Computed values

K2HgTe2 in C2/m, (010) surface, 7.0 Å film / DFT (PBEsol) / calculated direct gap Eg,dir 1.854 eV
InTe in R-3m, sheet, 3 layers / HSEsol / calculated direct gap Eg,dir 1.281 eV / direction-averaged hole mass mh (harmonic mean) 3.315 m_e; vs experiment: InTe (P63/mmc): band gap = 2.1 eV (film, 1 layer, scanning tunnelling spectroscopy)
(100) Cd2 F5 K1 surface in Immm, no. 71, 7.0 Å thick film / HISS / calculated direct gap Eg,dir 6.414 eV
Be2SnSiP4 in I-4, (100) surface, 5.2 Å film / DFT-LDA / calculated direct gap Eg,dir 0.509 eV
(110) Ge1 N2 Sr1 surface in I-42d, no. 122, 6.0 Å thick film / TASK / calculated direct gap Eg,dir 2.825 eV
K2ZnF4 in I4/mmm, (001) surface, 13.0 Å film / r2SCAN meta-GGA / calculated direct gap Eg,dir 6.276 eV
Be2Y2SiO7 in P-421m, (100) surface, 10.9 Å film / DFT (PBEsol) / calculated direct gap Eg,dir 4.289 eV
(010) Cs2 H1 Pb1 Sb1 surface in P21/m, no. 11, 9.3 Å thick film / rMS-RPBEl / calculated direct gap Eg,dir 0.262 eV
(11-20) Al2 In1 P1 Sb2 surface in P3m1, no. 156, 10.7 Å thick film / HSE06 hybrid DFT / calculated direct gap Eg,dir 1.442 eV
CsIF6 (cesium hexafluoroiodate(V)) in R-3, no. 148, (11-20) surface plane, 8.1 Å thick film / HISS / calculated direct gap Eg,dir 6.328 eV
(11-20) Al1 Ge2 In1 Sr1 surface in P3m1, no. 156, 6.5 Å thick film / HSE06 hybrid DFT / calculated direct gap Eg,dir 0.212 eV
GeO2 in C2/m / r2SCAN meta-GGA / calculated direct gap Eg,dir 3.168 eV; vs experiment: GeO2 (rutile, P42/mnm): band gap = 4.6 eV (single crystal, spectroscopic ellipsometry)